According to SevenNet-l3i5 (machine-learned potential), BaTiSe3 (Amm2, #38) has a bulk modulus of 51 GPa.
According to PBEsol, HgAl2Te4 (I-4, #82) (4 GPa) has a calculated band gap of 0.80 eV.
At the r2SCAN level, SrCu2Ga (R-3m) (-1% uniaxial strain along [0001]) shows a mean transverse strain of 0.066 %.
At the HSE06 level, CoCdCr4O8 (F-43m, #216) (at the lattice parameters of CoZnCr4O8) shows a calculated band gap of 4.07 eV.
When unstrained C (P63/mmc) is measured, the volume is 8.82 Å³/atom (diffraction). According to r²SCAN+rVV10, graphite (C) (P63/mmc) (-1% biaxial strain in the (0001) plane) has a volume of 8.5 Å³ per atom.
In experiments on SnO2 (tetragonal, P42/mnm), the density is 6.9 g/cm³. At the r2SCAN level, SnO2 (P63/mmc) shows a lattice constant a of 6.253 Å, a lattice constant c of 10.20 Å, a density of 2.898 g/cm³, a mean distance to the nearest neighbour of 1.914 Å and a shortest distance from Sn to another atom of 1.914 Å.
Experiment gives unstrained Ta2O5 (Amm2) a band gap of 4.0 eV (powder, diffuse reflectance). According to HSE06@PBE, Ta2O5 (Pbam, #55) ([010]–[100] shear strain: +3.38%) has a calculated smallest direct gap of 4.800 eV.
According to PBE, AgGaSTe (Aem2, #39) has a volume of 27.3 Å³ per atom.
At the LDA level, Hf2NbMoN4 (P3m1, #156) (biaxially strained by +1.6% in the (0001) plane, cell otherwise fixed) shows a density of states within about 0.2 eV of the Fermi level of 0.517 states/eV per atom.
According to PBEsol, MgZnSi2O6 (C2/c) (+0.75% shear strain between [100] and [010]) (remark: doubtful) has a hole mass (harmonic mean over directions) of 4.804 m_e.
At the PBEsol level, MgMn2Te3 (P-3m1) (on the lattice of CdMn2Te3) shows a net magnetic moment of 0.00 μB per atom.
According to PBEsol, ordered Sn0.4Ge0.6S0.4Te0.6 (Cm, #8) has a volume of 25.1 Å³ per atom.
According to PBEsol+U, AlVO4 (I41/a, #88) has a calculated smallest direct gap of 2.167 eV.
At the r2SCAN level, YAl2N3 (C2/c, #15) shows a mean electron effective mass of 0.43 electron masses.
According to LDA, HfMoSe4 (P2/m, #10) (remark: doubtful: it includes the strain energy of another functional's geometry) has a formation energy of -0.85 eV per atom.
According to HSE06@PBE, Cd3Zn5O8 (Amm2) (on the lattice of Mg3Zn5O8) has a calculated smallest direct gap of 1.873 eV.